Calculated properties

We ran PET-OMat-S (machine-learned potential) on vanadium dioxide(R) (remark: doubtful: it relaxed to a cell whose proportions differ from the given one's by over 8%) and found that its cell volume per atom is 10.3 Å³ per atom. Experiment gives it a volume of 9.77 Å³/atom (diffraction).
When an atomically thin sheet of Ge₂AsP (strained +1.5% along both in-plane axes) is calculated with DFT-PBE, the total energy per atom referenced to zero strain is 3.966 meV atom⁻¹ and the avg. in-plane σ_2D (tension > 0) is 1.226 N/m.
We ran DFT-PBEsol on ZrOSe in P213 and found that its frequency of the lowest Γ-point optical mode (negative values denote imaginary frequencies) is 131.5 cm-1.
We ran PET-MAD-S 1.6 (machine-learned potential) on In₄GaN₅ in R-3m and found that its formation energy per atom is 0.03 eV/atom.
We ran rSCAN on BaSrTi₂O₆ (BST50) in P4/mmm (constrained to the BaSrHf₂O₆ lattice) and found that its computed electronic band gap is 1.82 eV. In experiments on Ba0.5Sr0.5TiO3 (alloy, Pm-3m), the optical gap is 3.96 eV (film).
When Si₄C₃Ge in P3m1 is calculated with rev-vdW-DF2, the cell volume per atom is 13.4 Å³ per atom.
We ran HSEsol on monoclinic HfO2 in P21/c and found that its computed electronic band gap is 5.55 eV. When it is measured, the band gap is 5.7 eV (monoclinic).
When GeSiSb2 in R3m is calculated with rev-vdW-DF2, the computed electronic band gap is 0.00 eV.
We ran revPBE+D3(BJ) on MgCu₂O₄ in I4₁/a (pressurized to 3 GPa) and found that its electron effective mass m* is 2.22 m_0.
We ran DFT-PBEsol on NbAlAs₂ in P3m1 (pressurized to 12 GPa) and found that its ρ is 6.389 g cm⁻³, its mean nearest-neighbour distance is 2.419 Å and its average distance from the As site to its 4 nearest neighbors is 2.466 Å.
When LaAlO₃ (lanthanum aluminate) in Imma (pressurized to 9 GPa) is calculated with DFT-PBE (remark: doubtful: it includes the strain energy of another functional's geometry), the relative enthalpy ΔH vs. the Pm-3m polymorph is -1.67 meV atom⁻¹.
We ran SevenNet-l3i5 (machine-learned potential) on K₃S₂O in P3 ((0001) biaxial strain, ε = +0.8%) and found that its total energy per atom referenced to zero strain is 0.516 meV atom⁻¹ and its ⟨σ_∥⟩ (tension positive) is 0.378 GPa.